Pb2CdS2Se in Imm2, no. 44, +0.75% [001]/[100] shear strain by DFT-PBEsol → computed direct band gap 1.016 eV
Sc2S2Te in Immm, no. 71, under biaxial strain of +3% in the (001) plane by QSGW → computed direct band gap 2.800 eV
Sr2SnO2S2 in C2/m, no. 12 by HLE17 → computed direct band gap 2.825 eV
C4H8I4Sn in P-421c, no. 114, external pressure of 1.5 GPa by DD-RSH-CAM → computed direct band gap 5.312 eV
YSiNO2 in Imma, no. 74 by DFT (LDA) → computed direct band gap 2.354 eV
Y3Sc3Al2N8 in R3m, no. 160, +0.75% strain applied along the [1-100] axis by HISS → computed direct band gap 2.415 eV, strain energy 0.585 meV atom⁻¹, uniaxial tensile stress (negative in compression) 2.124 GPa
Zr2N2O in I4/mmm, no. 139, under biaxial strain of +3% in the (100) plane by GW (G0W0@HSE06) → computed direct band gap 3.299 eV
PbB2O3F2 in P31m by r2SCAN+rVV10 → computed direct band gap 6.098 eV
InGaB2As4 in P1 by r2SCAN50 → computed direct band gap 2.982 eV
Sn2GeCdSe4 in Pm, no. 6 by r2SCAN0 → computed direct band gap 0.229 eV
K3AsS4 in I-43m, on the lattice of Rb3AsS4 by DFT-HSE06 → computed direct band gap 3.450 eV, direction-averaged hole mass mh (harmonic mean) 1.766 m_e
Cu3PSe4 in Pmn21, -2% biaxial strain in the (001) plane by PBEsol+D3(BJ) → computed direct band gap 0.295 eV; vs lab value: unstrained Cu3PSe4 (Pmn21): band gap = 1.35 eV (optical band gap)
SnS2O8 in C2/m, no. 12 by rev-vdW-DF2 → computed direct band gap 2.877 eV
In4GaN5 in I4/m, +1.6% uniaxial strain along [100] by DFT (LDA) (remark: doubtful: the gap is so narrow that the bands may be crossed or inverted) → computed direct band gap 0.760 eV; vs lab value: Ga0.2In0.8N (alloy, P63mc): band gap = 0.98 eV (film, 10 K, photoluminescence)
KAl2TaO6 in R-3, no. 148 by DFT-PBEsol → computed direct band gap 4.352 eV
GaVO4 in Cmcm, +1.5% uniaxial strain along [100], other dimensions held by DD-RSH-CAM → computed direct band gap 6.494 eV
Ag3AuCd2O8 in P-1 by DFT-HSE06 → computed direct band gap 2.246 eV
La3TaSe7 in Cmcm by r2SCAN+rVV10 → computed direct band gap 0.938 eV
Mg3Zn3S5Se in P1, no. 1, -1.2% strain applied along the [100] axis by DFT-PBEsol → computed direct band gap 2.496 eV
Hg2SnSiP4 in I-4, no. 82 by DFT-HSE06 → computed direct band gap 1.245 eV, direction-averaged hole mass mh (harmonic mean) 0.232 m_e
stannite Cu2HgSiTe4 in I-42m, no. 121, external pressure of 2 GPa by DFT-HSE06 → computed direct band gap 0.964 eV
BaSrCl4 in P4/mmm, +2.4% biaxial strain in the (110) plane, other dimensions held by DFT-HSE06 → computed direct band gap 6.386 eV, direction-averaged hole mass mh (harmonic mean) 1.138 m_e, strain energy 8.200 meV atom⁻¹, avg. in-plane stress (+ = tension) 1.733 GPa
KAg2PCl6 in R3, no. 146 by DFT-HSE06 → computed direct band gap 3.927 eV
KCN in Cc, at 0.5 GPa by DFT-HSE06 → computed direct band gap 7.082 eV, optical transition energy (median) 11.72 eV
Al2GeSe in I-42d, at 4 GPa by DFT-PBEsol → computed direct band gap 1.202 eV
Bi2GaSbTe6 in Pm, on the lattice of Bi2InSbTe6 by r2SCAN+SOC (remark: doubtful: the gap is so narrow that the bands may be crossed or inverted) → computed direct band gap 0.353 eV
AgAlGeO4 in I-4, +1.2% biaxial strain in the (001) plane by DFT-HSE06 → computed direct band gap 2.545 eV
Cs2LiBiI6 in Fm-3m, no. 225 by DFT-PBEsol → computed direct band gap 2.246 eV
Na3Mn2BiO6 in C2, no. 5 by DFT-HSE06 → computed direct band gap 2.439 eV, maximum site-projected spin moment 3.750 Bohr magnetons
C10H10F6IN2P in C2/m, no. 12 by r2SCAN+D3(BJ) → computed direct band gap 3.830 eV
In3GaP4 in Amm2, +1.5% biaxial strain in the (001) plane by HSE06@PBE → computed direct band gap 1.139 eV; vs lab value: In0.75Ga0.25P (P63mc): band gap = 1.6 eV (nanostructure, 10 K, photoluminescence assigned to band-to-band emission)
Ba2MgAs2 in Ibam, no. 72 by DD-RSH-CAM → computed direct band gap 1.304 eV